Simulation summary

Crystal	Space group	System	Method	Remark	Result	experiment
ZnIn	Pmma	on the lattice of MgZn	PBE	doubtful	average band velocity magnitude at E<sub>F</sub> 13.34 10⁵ m/s	-
InGaNSb	R3m	+1.6% biaxial strain in the (10-10) plane	PBE	doubtful	average band velocity magnitude at E<sub>F</sub> 4.284 10⁵ m/s; total energy per atom referenced to zero strain 2.752 meV per atom	-
Heusler MnFe2Al	Fm-3m	+1.6% uniaxial strain along [110]	PBEsol	not the ground state	average band velocity magnitude at E<sub>F</sub> 1.199 10⁵ m/s; maximum atom-resolved spin moment 2.219 μ_B; total energy per atom referenced to zero strain 3.117 meV per atom; uniaxial normal stress (compression negative) 5.684 GPa	-
VSiC2	P3m1	-	PBEsol	-	average band velocity magnitude at E<sub>F</sub> 2.336 10⁵ m/s; spin polarization near the Fermi level -7.03 %; maximum atom-resolved spin moment 0.193 μ_B	-
ruthenium metal (Ru)	P6<sub>3</sub>/mmc, hexagonal	-	r2SCAN	-	average band velocity magnitude at E<sub>F</sub> 5.329 10⁵ m/s	-
TiPtZn<sub>2</sub>	Fm-3m, cubic	-	r2SCAN	-	average band velocity magnitude at E<sub>F</sub> 2.190 10⁵ m/s	-
Nb<sub>2</sub>CuAl	Pmmm, orthorhombic	(001) in-plane biaxial strain of +1%	LAK	doubtful	average band velocity magnitude at E<sub>F</sub> 3.688 10⁵ m/s	-
zirconium(I) bromide (ZrBr)	R-3m, rhombohedral	(0001) in-plane biaxial strain of +2.4%	LDA	-	average band velocity magnitude at E<sub>F</sub> 1.625 10⁵ m/s	-
TaVN<sub>2</sub>	P4/mmm, tetragonal	-	WC	-	average band velocity magnitude at E<sub>F</sub> 5.032 10⁵ m/s	-
MgHfZr<sub>2</sub>	Pmm2, orthorhombic	-	PBEsol	doubtful	average band velocity magnitude at E<sub>F</sub> 1.997 10⁵ m/s	-
CsCl-type MgPd	Pm-3m, cubic	-	PBEsol	doubtful	average band velocity magnitude at E<sub>F</sub> 6.096 10⁵ m/s	-
ordered Ga<sub>0.5</sub>Al<sub>0.5</sub>	R-3m, rhombohedral	(0001) in-plane biaxial strain of -3%	rSCAN	doubtful	average band velocity magnitude at E<sub>F</sub> 15.03 10⁵ m/s	-
hcp magnesium metal	-	-	SCAN	doubtful	average band velocity magnitude at E<sub>F</sub> 9.249 10⁵ m/s	-
L11 NiCu	R-3m, rhombohedral	-	PBEsol	-	average band velocity magnitude at E<sub>F</sub> 3.516 10⁵ m/s; maximum atom-resolved spin moment 0.094 μ_B	-
manganese(II) telluride (MnTe)	P6<sub>3</sub>/mmc, hexagonal	+2.25% [0001]/[11-20] shear strain	PBEsol	-	average band velocity magnitude at E<sub>F</sub> 3.386 10⁵ m/s; maximum atom-resolved spin moment 3.745 μ_B; total energy per atom referenced to zero strain 1.133 meV per atom; τ<sub>shear</sub> 0.742 GPa	unstrained MnTe (NiAs type, P63/mmc): ordered moment 5 μB (for Mn)
L12 Ni<sub>3</sub>Pt	Pm-3m, cubic	-	AM05	doubtful	average band velocity magnitude at E<sub>F</sub> 2.342 10⁵ m/s	-
B2 IrAl	Pm-3m, cubic	-	revTPSS	-	average band velocity magnitude at E<sub>F</sub> 4.069 10⁵ m/s	-
rocksalt tin monoarsenide	Fm-3m, cubic	+1.2% [110]/[001] shear strain	LDA (VWN)	-	average band velocity magnitude at E<sub>F</sub> 14.33 10⁵ m/s	-
tin antimonide (SnSb)	P4/mmm, tetragonal	+0.75% axial strain in the [110] direction	PBE	doubtful	average band velocity magnitude at E<sub>F</sub> 11.38 10⁵ m/s	-
NiSc	Pm-3m, cubic	(001) in-plane biaxial strain of -1.5%	LDA	-	average band velocity magnitude at E<sub>F</sub> 6.237 10⁵ m/s; mean in-plane stress (negative in compression) -3.146 GPa	-
ordered Ta<sub>0.5</sub>Nb<sub>0.5</sub>As<sub>0.5</sub>P<sub>0.5</sub>	Imm2, orthorhombic	(001) in-plane biaxial strain of -0.75%	PBEsol	-	average band velocity magnitude at E<sub>F</sub> 3.319 10⁵ m/s	-
In2CO	P4/mmm	-	PBE	-	average band velocity magnitude at E<sub>F</sub> 7.899 10⁵ m/s	-
CsCl-type lithium auride	-	-	LAK	doubtful	average band velocity magnitude at E<sub>F</sub> 9.646 10⁵ m/s	-
Pd3Ge	Pm-3m	-	WC	-	average band velocity magnitude at E<sub>F</sub> 2.490 10⁵ m/s	-
moncheite (platinum ditelluride)	-	at 3 GPa	PBE+D3(BJ)	doubtful	average band velocity magnitude at E<sub>F</sub> 6.074 10⁵ m/s; Drude plasma energy ħω_p along the c axis 4.668 eV	PtTe2 (P-3m1) at ambient pressure: plasma energy 3.43 eV (in the basal plane, 10 K, Drude-Lorentz fit to infrared conductivity)
AgSb3	Pm-3m	on the lattice of AgBi3	PBE	doubtful	average band velocity magnitude at E<sub>F</sub> 5.724 10⁵ m/s	-
titanium mononitride (TiN)	P6<sub>3</sub>/mmc, hexagonal	-	LDA	doubtful	average band velocity magnitude at E<sub>F</sub> 3.777 10⁵ m/s	-
ThAl2	P6/mmm	+2.4% uniaxial strain along [0001]	LDA+SOC	doubtful	average band velocity magnitude at E<sub>F</sub> 3.837 10⁵ m/s	-
B2 TiPt	Pm-3m	-	PBEsol	doubtful	average band velocity magnitude at E<sub>F</sub> 4.009 10⁵ m/s	-
Ag<sub>2</sub>CuSn	P3m1, trigonal	at 5 GPa	PBEsol	-	average band velocity magnitude at E<sub>F</sub> 9.498 10⁵ m/s	-
CoPtSi<sub>2</sub>	Pmm2, orthorhombic	-	PBE	-	average band velocity magnitude at E<sub>F</sub> 3.567 10⁵ m/s	-
FeCo<sub>3</sub>	Pm-3m, cubic	-	r2SCAN	doubtful	average band velocity magnitude at E<sub>F</sub> 4.735 10⁵ m/s	-